Calculated properties

Crystal, Space group, System, experiment, Method, Remark, Result
HfTa2O6, I4/mmm, "(100) surface, 7.1 Å film", -, revPBE, -, calculated band gap 0.00 eV
PbF4 (lead fluoride), I4/mmm, "two-dimensional crystal, 3-layer-thick film", -, r²SCAN+D3(BJ), -, mean distance to the nearest neighbour 2.037 Å; height between the outermost atoms 11.75 Å; mean spacing of the layers 3.929 Å
Ti4CN3, P4/mmm, "(110) surface, 10.6 Å film", -, PBEsol, -, density of states within about 0.2 eV of the Fermi level 0.438 states/eV per atom
In3GaN4 (indium gallium nitride), Cm, "(010)-oriented surface, film 3.5 angstroms in thickness", -, r2SCAN, doubtful: it includes the strain energy of another functional's geometry, surface energy 1.18 J/m²
β-Sn3N4, P63/m, "(0001)-oriented surface, film 6.9 angstroms in thickness", Sn3N4 (Fd-3m): ionisation energy = 5.9 eV (film), PBE, -, ionization potential 5.31 eV
Al2 As1 Ga1 P2, P3m1, "(11-20)-oriented surface, film 5.9 angstroms in thickness", -, PBE0@PBE, -, calculated band gap 1.79 eV
Al4 As1 N2 P1, Amm2, -, -, PBE, -, density 3.225 g/cm³; mean distance to the nearest neighbour 2.084 Å; lattice constant a 3.495 Å; lattice constant b 7.109 Å; lattice constant c 10.02 Å; mean distance from P to its 4 nearest neighbours 2.320 Å
IrCoSi2, P21, -, -, PBE, without LO-TO splitting, highest zone-center phonon frequency 406 cm⁻¹